Calculated properties

formula  space group  method  computed least direct gap [eV]  experimental value
MnPS3  C2/m, no. 12  HSE06 hybrid DFT  3.00  band gap = 3.0 eV